formula	symmetry	case	theory	remark	result	measured
rock-salt silver monofluoride	-	-	PBE	-	atomic volume 16 Å^3/atom	volume = 14.89 Å³/atom (diffraction)
seligmannite (PbCuAsS$_3$)	-	on the r2SCAN structure	HSE06	-	theoretical VBM–CBM gap 1.7 eV	band gap = 1.33 eV (295 K)
Bi$_3$O$_4$Cl	C2/c, monoclinic	-	vdW-DF2	-	a 20.137 Å; lattice parameter b 5.886 Å; lattice constant c 5.903 Å; unit cell parameter beta 107.31 degrees	-
Mn3O4	I41/amd	-	HSEsol	without LO-TO splitting	highest optical phonon frequency at Γ 686 cm-1	highest zone-centre phonon = 660 cm⁻¹ (tetragonal spinel, single crystal, 300 K, Raman scattering)
iron(II) pyroborate (Fe$_2$B$_2$O$_5$)	P-1, triclinic	-	revPBE+D3	D3 may have made this false	E$_f$ -1.7 eV/atom	-
Mg3Cd	P63/mmc	-	vdW-DF3-opt2	-	atomic volume 21 Å^3/atom	-
disilicon dinitride oxide (Si$_2$ON$_2$)	Cmc2$_1$, orthorhombic	-	HSE06+D3	-	K$_0$ 123 GPa	-
monoclinic TlGaSe2	C2/c	-	r2SCAN	-	a 10.843 Å; lattice parameter b 10.844 Å; unit cell parameter beta 99.73 degrees	a = 10.772, b = 10.771, c = 15.636 Å (monoclinic layered, literature crystal structure, on the paper's own axes)
GdPd	Cmcm, orthorhombic	-	r2SCAN	-	net magnetic moment μ 3.7 μ_B/atom	-
SnGeS$_3$	P2$_1$/c, monoclinic	on the r2SCAN+rVV10 structure	G0W0 and the Wannier-Mott model, for the lowest exciton, which may be dark or indirect	estimated for the indirect exciton, with the direct one at 2.59 eV, and with the binding by the Wannier–Mott model	theoretical optical energy gap 2.43 eV	band gap = 2.23 eV
alpha-BiBO	-	-	vdW-DF-cx, Reuss's bound, as under hydrostatic pressure	-	K$_0$ 18 GPa	bulk modulus = 38 GPa (high-pressure powder XRD)
LaPdBi	F-43m, cubic	-	LAK	-	G$_{iso}$ 30.1 GPa; E$_{iso}$ 77.9 GPa; Poisson coefficient ν in the isotropic approximation 0.293; C$_{11}$ 108 GPa; C$_{12}$ 40.3 GPa; C$_{13}$ 40.3 GPa	Young's modulus = 83 GPa (half-Heusler, polycrystal, spark plasma sintered, PEM)
LuCo$_3$	R-3m, rhombohedral	-	vdW-DF-cx	-	spin magnetic moment of Lu 0.15 Bohr magnetons; spin magnetic moment of Co 1.48 Bohr magnetons	-
CsCl-type caesium iodide	-	on the r2SCAN+rVV10 structure	r2SCAN+rVV10 with independent particles and HSE06's gap, at long wavelengths	-	n 1.84; birefringence 0.000	refractive index = 1.7876 (at 589.3 nm)
Heusler Rh$_2$MnGe	Fm-3m, cubic	-	r2SCAN0	-	spin magnetic moment of Rh 0.53 Bohr magnetons; spin magnetic moment of Mn 4.16 Bohr magnetons	-
SrCu$_2$O$_2$	I4$_1$/amd, tetragonal	on the r2SCAN structure	CAM-B3LYP	-	theoretical minimum vertical gap between the valence and conduction bands 6.14 eV	band gap = 3.3 eV
Li$_2$In$_2$GeSe$_6$	Cc, monoclinic	-	PBE0	-	theoretical minimum vertical gap between the valence and conduction bands 2.86 eV	band gap = 2.3 eV
La4Ni3O10	Cmce	-	rVV10	-	a 5.457 Å; lattice parameter b 28.121 Å; lattice constant c 5.572 Å	a = 5.413, b = 27.96, c = 5.462 Å (diffraction, on the paper's own axes)
V$_2$GeC MAX phase	-	-	PBE	-	net magnetic moment μ 0.0 μ_B/atom	-
HfRh$_3$	Pm-3m, cubic	-	BEEF-vdW	-	longitudinal sound velocity 5.25 km/s; shear wave velocity 2.93 km/s; Debye temperature (Θ$_D$) 386 K	Debye temperature = 400 K (calorimetric, annealed 3 h at 1700 C)
tetragonal barium molybdate(VI)	-	-	PBEsol	-	C$_{33}$ 84.6 GPa; C$_{44}$ 27.5 GPa; C$_{66}$ 33.8 GPa	-
CePt	Cmcm	-	r2SCAN0	-	a 3.920 Å; lattice parameter b 11.457 Å; lattice constant c 4.390 Å	a = 3.884, b = 10.845, c = 4.516 Å (diffraction, on the paper's own axes)
dicobalt boride (Co$_2$B)	I4/mcm, tetragonal	-	revPBE+D3	-	spin magnetic moment of Co 1.00 Bohr magnetons	ordered moment = 0.8 μB (tetragonal CuAl2-type, for Co)
EuCdGeS$_4$	Ama2, orthorhombic	-	PBE	-	E$_f$ -1.0 eV/atom	-
BaPd(IO$_3$)$_4$	P1, triclinic	-	rev-vdW-DF2	-	a 5.729 Å; lattice parameter b 7.305 Å; lattice constant c 8.005 Å; lattice angle α 105.59 degrees; unit cell parameter beta 93.54 degrees; unit-cell parameter γ 112.81 degrees	-
C15 YRh$_2$	-	-	PBE	-	a 7.546 Å	a = 7.459 Å (diffraction)
CaAl$_2$Si$_2$O$_7$(OH)$_2$·H$_2$O	Cmcm, orthorhombic	-	HSEsol	-	theoretical minimum vertical gap between the valence and conduction bands 7.22 eV	-
Cs$_2$Cd$_3$Te$_4$	Ibam, orthorhombic	-	vdW-DF-cx	-	theoretical minimum vertical gap between the valence and conduction bands 1.61 eV	band gap = 2.45 eV (direct)
silver(I) iodate (AgIO$_3$)	Pca2$_1$, orthorhombic	-	PBEsol	-	theoretical minimum vertical gap between the valence and conduction bands 2.18 eV	band gap = 3.4 eV (approximate value)
Ba$_2$GdInTe$_5$	Cmc2$_1$, orthorhombic	-	vdW-DF-cx	-	E$_f$ -1.3 eV/atom	-
Heusler Co$_2$TiSn	Fm-3m, cubic	-	revPBE+D3	-	E$_f$ -0.5 eV/atom	formation enthalpy = -154 kJ/mol (powder, 298 K, high-temperature direct synthesis calorimetry)
orthorhombic Ag2SO4	Fddd	-	HSE06+D3	-	a 5.729 Å; lattice parameter b 10.505 Å; lattice constant c 12.588 Å	a = 5.796, b = 10.224, c = 12.667 Å (diffraction, on the paper's own axes)